Computed values

3R delafossite CuYO2 was studied in r2SCAN+U, where its highest vibration at Γ, without the longitudinal shift equals 667 cm⁻¹, its share of the strongest infrared line in the strength of all equals 63 %, its strength of the strongest infrared line equals 1444 km/mol per formula unit, its strength per volume of all the infrared lines equals 37.17 km/mol per Å³ and its frequency of the strongest infrared line equals 326 cm⁻¹.
Ga2Nb3Ta3 (R32, No. 155) was studied in r2SCAN, where its shear modulus equals 38 GPa and its Young's modulus equals 107 GPa.
BiSnPtIr2Hf2ScTe (Cm, No. 8) was studied in r2SCAN, where its bulk modulus equals 141 GPa.
Within r2SCAN, CrB-type nickel monoboride is found to have a volume of 7.9 Å³ per atom. Experimentally, it has a volume of 8.02 Å³/atom (diffraction).
Within r2SCAN, Cu3Au3Nb2Te8 (R3m) (temperature: 300) is found to have a lattice thermal conductivity in its best direction at 300 K by the Boltzmann equation in r2SCAN of 2.07 W/(m K), a mean lattice thermal conductivity with one isotope of each element at 300 K by the Boltzmann equation in r2SCAN of 1.99 W/(m K), a share of the heat-carrying phonons' scattering that is by four-phonon collisions at 300 K by the Boltzmann equation in r2SCAN of 9.0 %, a free path beyond which half of the heat is carried at 300 K by the Boltzmann equation in r2SCAN of 113.9 nm, a lattice thermal conductivity along a at 300 K by the Boltzmann equation in r2SCAN of 1.94 W/(m K) and a lattice thermal conductivity along b at 300 K by the Boltzmann equation in r2SCAN of 1.94 W/(m K).
lead metatantalate (C2/c, No. 15) was studied in r2SCAN, where its magnetic moment equals 0.00 μB per atom.
Pb3CaTe4 (Pm-3m, No. 221) was studied in r2SCAN, where its electronic permittivity equals 17.98.
Within r2SCAN+rVV10, a (101) slab of alpha-nitrogen trifluoride (Pnma, No. 62) is found to have a surface energy of 0.08 J/m².
CoNi5Na2O12 (P2/m, No. 10) (temperature: 300) was studied in r2SCAN+U (remark: without scattering by spins), where its lattice thermal conductivity in its best direction at 300 K by the Boltzmann equation in r2SCAN+U equals 24.35 W/(m K), its mean lattice thermal conductivity with one isotope of each element at 300 K by the Boltzmann equation in r2SCAN+U equals 15.40 W/(m K), its lattice thermal conductivity along a at 300 K by the Boltzmann equation in r2SCAN+U equals 24.35 W/(m K), its lattice thermal conductivity along b at 300 K by the Boltzmann equation in r2SCAN+U equals 19.13 W/(m K) and its lattice thermal conductivity along c at 300 K by the Boltzmann equation in r2SCAN+U equals 3.57 W/(m K).
Ti3SiC3 (P63/mmc, No. 194) was studied in r2SCAN, where its density equals 4.44 g/cm³, its energy above competing phases equals 114 meV/atom, its cohesive energy equals 6.68 eV/atom and its states at Fermi level equals 0.42 per eV per atom.
Within r2SCAN, a (110) slab of Ta2HfN (P4/nmm, No. 129) is found to have a surface energy of 2.21 J/m².
Within r2SCAN+rVV10, Cs2PdP2 (Cmcm) is found to have a magnetic moment of 0.00 μB per atom.